First-principles data

Compound, Space group, System, Method, Remark, Result, measured
Ti2WN3, I4/mmm, -, LAK, -, V/N 10.0 Å^3/atom, -
ZrVO4, "Pmc2_1, orthorhombic", -, DFT-r2SCAN, doubtful: it includes the strain energy of another functional's geometry, heat of formation -3.01 eV/atom, -
Be2ZnCdO4, "Pm, monoclinic", uniaxially strained by -1.5% along [100], DFT-PBEsol, doubtful, hole effective mass m_h* harmonically averaged over directions 1.030 m_0, -
Ir2PtNiSi4, Pm, -, DFT-PBE, -, lattice constant a 5.419 angstrom; unit cell dimension b 3.494 angstrom; lattice parameter c 6.013 angstrom; crystallographic density D_x 10.95 g cm⁻³; mean distance to the closest neighbouring atom 2.394 angstrom; lattice angle β of the conventional cell 90.17 degrees, -
NbMoSSe3, "P3m1, trigonal", -, revPBE, -, N(E) within ~0.2 eV of E_F 0.486 states/eV per atom, -
PrNi2Sb2, I4/mmm, -, DFT-PBE, not the ground state, heat of formation -0.59 eV/atom, -
theta-Al2Cu, I4/mcm, at 9 GPa, DFT-PBEsol, -, ρλ along the c-axis 6.650 10⁻¹⁶ Ω m², -
rutile TiO2, -, uniaxially strained by -1% along [001], DFT (LDA), -, V/N 10.0 Å^3/atom, unstrained TiO2 (P42/mnm): volume 10.40 Å³/atom (diffraction)
WRe2SnTe8, "Pm, monoclinic", at p = 6 GPa, PBE+D3(BJ), -, lattice constant a 6.268 angstrom; unit cell dimension b 3.324 angstrom; lattice parameter c 13.28 angstrom; crystallographic density D_x 10.24 g cm⁻³; mean distance to the closest neighbouring atom 2.733 angstrom; minimum distance from Sn to its nearest neighbors 2.843 angstrom, -
WMoN2, "P-3m1, trigonal", (11-20)-plane biaxial strain: -2%, revPBE, -, N(E) within ~0.2 eV of E_F 0.419 states/eV per atom; avg. Fermi velocity v_F 7.510 10⁵ m/s, -
Al4Te2SeS, "P3m1, trigonal", -, r2SCAN+D4, without LO-TO splitting, maximum zone-center phonon frequency (no LO-TO splitting) 457 cm-1, -
Sc5InN6, "P-3m1, trigonal", -, DFT-r2SCAN, -, heat of formation -1.80 eV/atom, -
CdZnSnO4, "Pmma, orthorhombic", uniaxially strained by +1.5% along [001], DFT-PBEsol, -, V/N 12.9 Å^3/atom, -
CrCl3, -, "two-dimensional (2D) nanosheet, under an in-plane biaxial strain of +1.5%", DFT-PBEsol, -, VBM depth below vacuum 6.51 eV, -
As3Sb, "Pm, monoclinic", at p = 0.5 GPa, PET-OMAD-S+D3(BJ) (machine-learned potential), without LO-TO splitting, maximum zone-center phonon frequency (no LO-TO splitting) 206 cm-1, -
InGa2Al3N6, "Cm, monoclinic", uniaxially strained by +1.5% along [100], DFT-PBEsol, -, electron effective mass 0.23 m_0, -
TiRuP, P-62m, -, DFT-PBEsol, -, V/N 13.4 Å^3/atom, -
Fe3Co2Ni7, "P-4m2, tetragonal", -, DFT-PBEsol, -, N(E) within ~0.4 eV of E_F 0.811 states/eV per atom; spin polarisation of the electronic states near the Fermi level -51.09 %; highest spin moment of any atom 2.758 μ_B, -
Ge3Si5, "Cmm2, orthorhombic", -, Tersoff (force field), without LO-TO splitting, maximum zone-center phonon frequency (no LO-TO splitting) 515 cm-1, -
AlBN2, "P-6m2, hexagonal", -, vdW-DF2, -, heat of formation -0.82 eV/atom, -
Zr2TiSe6, -, two-dimensional (2D) nanosheet, DFT-HSE06, "doubtful: the step to a band edge, which was taken from another method's bands, may not hold here", calculated band gap E_g 0.55 eV, -
BaAl2ZrO6, "P2_1/m, monoclinic", -, DFT-PBE, -, hole effective mass m_h* harmonically averaged over directions 1.475 m_0, -
Zn5S3SeTe, "Imm2, orthorhombic", "(001) in-plane biaxial strain of -1.5%, no out-of-plane cell relaxation", LAK, doubtful, hole effective mass m_h* harmonically averaged over directions 0.489 m_0, -
spinel MgV2O4, -, -, CHGNet 0.3.0 (machine-learned potential), not the ground state, longitudinal sound velocity v_l (polycrystalline) 5.716 km/s; polycrystalline shear wave velocity 2.219 km/s; elastic Debye temperature θ_D 334.1 K, -
ScI3O9, "P6_3, hexagonal", -, DFT-PBEsol, without LO-TO splitting, maximum zone-center phonon frequency (no LO-TO splitting) 812 cm-1, -
Li3PSeS3, "Ama2, orthorhombic", -, LAK, doubtful, hole effective mass m_h* harmonically averaged over directions 1.388 m_0, -
HfNb7N8, "Pmmm, orthorhombic", -, PET-OMAD-S (machine-learned potential), without LO-TO splitting, maximum zone-center phonon frequency (no LO-TO splitting) 617 cm-1, -
Cd8SSe3Te4, "C2/m, monoclinic", -, DFT-PBEsol, -, heat of formation -0.36 eV/atom, -
CoNi2Cu, "P4mm, tetragonal", (001)-plane biaxial strain: -3%, DFT (LDA), -, N(E) within ~0.2 eV of E_F 1.170 states/eV per atom; avg. Fermi velocity v_F 2.508 10⁵ m/s; spin polarisation of the electronic states near the Fermi level -57.41 %; highest spin moment of any atom 1.629 μ_B, -
As2Se3, -, "sheet, +2.4% uniaxial strain in its plane, at right angles to a shortest lattice vector", DFT-PBEsol, -, VBM depth below vacuum 5.22 eV, -
VSnSe3S, -, "two-dimensional (2D) nanosheet, under an in-plane biaxial strain of +0.8%", RPBE, -, magnetic moment per atom 0.15 μB per atom, -
MgCdSnGeO6, "R3, rhombohedral", -, DFT-PBEsol, -, calculated band gap E_g 1.60 eV, -